gold (Au) [R3̄m] by r2SCAN -> phonon-limited basal-plane resistivity at 300 K 3.486 uOhm cm, phonon-limited resistivity along the c axis at 300 K 3.748 uOhm cm, λ_e-ph 0.259, mean free path of electrons at 300 K 24.75 nm [observed: Au (Fm-3m): resistivity 2.4 μΩ cm (300 K), resistivity 2.35 μΩ cm (DC), electron–phonon coupling constant 0.13 (femtosecond pump-probe reflectivity)]
ZrVB₄ [P6/mmm] by r2SCAN -> phonon-limited basal-plane resistivity at 300 K 7.812 uOhm cm, phonon-limited resistivity along the c axis at 300 K 11.70 uOhm cm, λ_e-ph 0.346, mean free path of electrons at 300 K 11.57 nm
beryllium (Be) [P6₃/mmc] by PBEsol -> phonon-limited basal-plane resistivity at 300 K 3.368 uOhm cm, phonon-limited resistivity along the c axis at 300 K 4.341 uOhm cm, λ_e-ph 0.175, mean free path of electrons at 300 K 57.95 nm [observed: resistivity 3.12 μΩ cm (hexagonal, single crystal, in the basal plane, 273 K), resistivity 4.19 μΩ cm (along c, 293 K, critical evaluation of published data), electron–phonon coupling constant 0.23 (by McMillan's formula)]
hafnium indium carbide MAX phase [P6₃/mmc], at 4 GPa by r2SCAN -> phonon-limited basal-plane resistivity at 300 K 8.705 uOhm cm, phonon-limited resistivity along the c axis at 300 K 42.30 uOhm cm, λ_e-ph 0.170, mean free path of electrons at 300 K 16.65 nm [observed: Hf2InC (211 MAX phase, P63/mmc) at ambient pressure: resistivity 55 μΩ cm (300 K); Hf2InC (P63/mmc) at ambient pressure: resistivity 20 μΩ cm (polycrystal, 295 K)]
Ga₂Al₂N₃P [P3m1] by r2SCAN (remark: doubtful) -> phonon-limited basal-plane resistivity at 300 K 33.64 uOhm cm, phonon-limited resistivity along the c axis at 300 K 38.07 uOhm cm, λ_e-ph 0.142, mean free path of electrons at 300 K 50.64 nm
TaSiP [P4/nmm] by r2SCAN -> phonon-limited basal-plane resistivity at 300 K 39.11 uOhm cm, phonon-limited resistivity along the c axis at 300 K 54.35 uOhm cm, λ_e-ph 0.283, mean free path of electrons at 300 K 8.269 nm
TiZn3 [P4/mmm] by r2SCAN -> phonon-limited basal-plane resistivity at 300 K 11.65 uOhm cm, phonon-limited resistivity along the c axis at 300 K 14.98 uOhm cm, λ_e-ph 0.319, mean free path of electrons at 300 K 8.559 nm
CaCu2GaAl [I-4m2] by r2SCAN -> phonon-limited basal-plane resistivity at 300 K 8.930 uOhm cm, phonon-limited resistivity along the c axis at 300 K 14.05 uOhm cm, λ_e-ph 0.397, mean free path of electrons at 300 K 9.917 nm
YPt6B2 [P6/mmm], on the lattice of CaPt6B2 by PBEsol -> phonon-limited basal-plane resistivity at 300 K 9.436 uOhm cm, phonon-limited resistivity along the c axis at 300 K 6.895 uOhm cm, λ_e-ph 0.231, mean free path of electrons at 300 K 16.31 nm
SrPd₂Ge₂ [I4/mmm] by PBEsol -> phonon-limited basal-plane resistivity at 300 K 34.95 uOhm cm, phonon-limited resistivity along the c axis at 300 K 23.86 uOhm cm, λ_e-ph 0.729, mean free path of electrons at 300 K 4.145 nm
HfVGe [P4/nmm] by r2SCAN -> phonon-limited basal-plane resistivity at 300 K 12.77 uOhm cm, phonon-limited resistivity along the c axis at 300 K 29.82 uOhm cm, λ_e-ph 0.196, mean free path of electrons at 300 K 11.02 nm
Si₃C [P6₃mc] by r2SCAN -> phonon-limited basal-plane resistivity at 300 K 36.21 uOhm cm, phonon-limited resistivity along the c axis at 300 K 83.67 uOhm cm, λ_e-ph 0.303, mean free path of electrons at 300 K 9.772 nm